formula & symmetry & case & method & remark & volume [Å³/atom] & measured \\
\hline
silver iodide (AgI3) & R-3m & at p = 4.5 GPa & GGA-PBEsol & - & 32.3 & - \\
InB4NP4 & R3m & - & MACE-MPA-0 (machine-learned potential) & - & 13.2 & - \\
C6H8N2O3 & C2/c & at p = 3 GPa & HSE06+D3(BJ) & - & 7.8 & C6H8N2O3 (C2/c) at ambient pressure: volume = 9.15 Å³/atom (120 K, diffraction) \\
niobium monoxide & P4/nmm & - & GGA-PBEsol & - & 11.4 & NbO (Pm-3m): volume = 12.44 Å³/atom (diffraction) \\
C12H8AgN5Te3 & C2 & - & r²SCAN+D3(BJ) & - & 14.3 & - \\
ZrV3S5Te3 & P3m1 & - & rev-vdW-DF2 & doubtful & 20.9 & - \\
cesium manganese iron chloride (CsMnFeCl6) & P312 & - & MACE-MPA-0 (machine-learned potential) & not the ground state & 32.7 & - \\
TaGeNi12Ga2 & I4/mmm & - & GGA-PBEsol & - & 11.2 & - \\
Co3Cu2AgSb6 & R-3 & - & r²SCAN+rVV10 & - & 18.3 & - \\
Ti2Mn2Ni2GaAl & P-4m2 & - & PET-OMat-S (machine-learned potential) & - & 12.6 & - \\
Zr-Ni-Li-Ag compound Zr4Ni4LiAg & P4/mnc & - & GGA-PBEsol & - & 16.1 & - \\
niobium monosulfide & P-6m2 & (0001)-plane biaxial strain: +1.5% & SG4 & - & 15.3 & unstrained NbS (P-6m2): volume = 15.55 Å³/atom (diffraction) \\
nickel aluminum arsenide (Ni5AlAs) & P4/mmm & - & GGA-PBEsol & - & 11.8 & - \\
VOF & P41212 & - & MACE-MPA-0 (machine-learned potential) & - & 11.5 & - \\
ThFe2Si2 & I4/mmm & -1.2% uniaxial strain along [100] & GGA-PBEsol & - & 15.2 & - \\
Y6Rh2Al5InGe4 & Amm2 & - & SevenNet-l3i5 (machine-learned potential) & - & 20.1 & - \\
Zr-Ir-Ga-Al compound Zr2Ir2GaAl & P-6m2 & - & GGA-PBEsol & doubtful: it relaxed to a cell whose proportions differ from the given one's by over 8% & 16.4 & - \\
87R-silicon carbide & - & (11-20)-plane biaxial strain: -1.2% & Tersoff (force field) & - & 9.9 & unstrained SiC (R3m): volume = 10.35 Å³/atom (diffraction) \\
Cr-Ag-Cu compound Cr2AgCu & P4/mmm & - & r²SCAN & - & 14.6 & - \\
scandium cobalt ruthenium carbide (Sc4CoRu3C8) & I-42m & at p = 6 GPa & GGA-PBEsol & - & 10.8 & - \\
zirconium tantalum carbide (ZrTaC2) & P-3m1 & - & PET-OMat-S (machine-learned potential) & - & 12.1 & - \\
titanium niobium vanadium nitride (Ti3Nb2V2N7) & R3m & at p = 5 GPa & GFN1-xTB (tight binding) & - & 8.2 & - \\
C10H14O4Pt & P-1 & at p = 1.5 GPa & r²SCAN+D3(BJ) & - & 8.3 & C10H14O4Pt (P-1) at ambient pressure: volume = 9.54 Å³/atom (200 K, diffraction) \\
GeSeTe & P21/m & - & LDA & - & 24.7 & - \\